First-principles data

IrPtSi2 (P21/c) (2 + 2 superlattice) was studied in DFT-r2SCAN, where its calculated energy band gap equals 0.00 eV.
Within RPA@r²SCAN, PdGa (Pm-3m) is found to have an enthalpy of formation of -0.61 eV per atom. In experiments on PdGa (P213), the formation enthalpy is -0.7421 eV/atom (powder, direct synthesis calorimetry).
Within PET-OMat-S (machine-learned potential), tetragonal MnNi$_{2}$Pd$_{2}$Cu$_{3}$ (P4mm, no. 99) (1 + 1 superlattice) is found to have a Voigt–Reuss–Hill shear modulus of 52.30 GPa, an E$_{Hill}$ of 139.8 GPa, a frequency of the highest optical mode at Γ in the computed cell of 251.9 cm^-1, a Hill-averaged Poisson ratio of 0.337, a polycrystalline longitudinal sound velocity of 4.737 km/s and a transverse acoustic velocity v$_{T}$ in polycrystalline form of 2.352 km/s.
Within EAM (force field), tetragonal TaAgCu$_{2}$ (I4/mmm, no. 139) is found to have an atomic volume of 14.6 Å³ per atom.